Simulation summary

cubic lutetium oxide; LDA; formation energy: -3.90 eV/atom; vs measured: formation enthalpy = -1879 kJ/mol (C-type (bcc), 298.15 K)
gamma′-Fe4N (Pm-3m); PBE0; formation energy: -0.06 eV/atom; vs measured: formation enthalpy = -0.0217 eV/atom (298 K)
GdIr2 (Fd-3m, No. 227); PBE+D3; formation energy: -0.79 eV/atom; vs measured: formation enthalpy = -210 kJ/mol (powder, direct synthesis calorimetry)
Ba2TiO4 (P21/c); PBE; formation energy: -3.03 eV/atom; vs measured: formation enthalpy = -538 kcal/mol (298 K)
Ba5Ta4O15 (P-3m1, No. 164); revTPSS; formation energy: -3.06 eV/atom
AgAuTe4 (P2/c, No. 13); vdW-DF2; formation energy: -0.07 eV/atom
defect chalcopyrite CdGa2S4 (I-4); r²SCAN; formation energy: -0.84 eV/atom
skutterudite PrRu4P12; BEEF-vdW; formation energy: -0.62 eV/atom
defect chalcopyrite zinc thiogallate (I-4, No. 82); B3LYP; formation energy: -0.89 eV/atom
Ag2GeS3 (Cmc21); HSE06+D3; formation energy: -0.28 eV/atom; vs measured: formation enthalpy = -198 kJ/mol (298 K, EMF)
B2 cesium iodide; AM05; formation energy: -1.50 eV/atom; vs measured: formation enthalpy = -337 kJ/mol (298 K)
β-magnesium molybdate (C2/m, No. 12); r2SCAN0; formation energy: -2.44 eV/atom; vs measured: formation enthalpy = -341.2 kcal/mol (298 K, EMF)
Nb5Ga3 (I4/mcm, No. 140); BLYP; formation energy: -0.23 eV/atom; vs measured: formation enthalpy = -212 kJ/mol (give or take 0.018, by direct synthesis calorimetry)
tetragonal thallium monosulfide (I4/mcm, No. 140); HSE06, corrected for spin-orbit coupling; formation energy: -0.21 eV/atom; vs measured: formation enthalpy = -52.72 kJ/mol, or -0.2732 eV/atom (298 K)
MnP-type platinum monogermanide (Pnma, No. 62); LAK; formation energy: -0.41 eV/atom; vs measured: formation enthalpy = -91 kJ/mol (by direct synthesis calorimetry)
L12 PdAu3; r2SCAN0; formation energy: -0.11 eV/atom; vs measured: PdAu3 (alloy, Fm-3m): formation enthalpy = -32 kJ/mol (298 K, direct reaction calorimetry)
CrB-type nickel monoboride; PBEsol; formation energy: -0.30 eV/atom; vs measured: formation enthalpy = -46 kJ/mol (quoted from thermochemical reference data)
GdPd3 (Pm-3m, No. 221); revPBE; formation energy: -0.83 eV/atom; vs measured: formation enthalpy = -0.826 eV/atom (powder, direct synthesis calorimetry)
antiperovskite MgNi3C; RPBE; formation energy: -0.11 eV/atom
cerium hexaboride (CeB6) (Pm-3m, No. 221); r2SCAN0; formation energy: -0.64 eV/atom; vs measured: formation enthalpy = -351.6 kJ/mol, or -0.5206 eV/atom (298 K)
Cd4As2Br3 (Pa-3, No. 205); AM05; formation energy: -0.46 eV/atom
mercuric fluoride (HgF2) (Fm-3m, No. 225); HSE06+D3; formation energy: -1.49 eV/atom; vs measured: formation enthalpy = -422.6 kJ/mol (cubic, 298 K)
Na2CdSnS4 (C2, No. 5); r2SCAN+D4; formation energy: -0.95 eV/atom
beta-Ti3Au (Pm-3n); HSEsol; formation energy: -0.38 eV/atom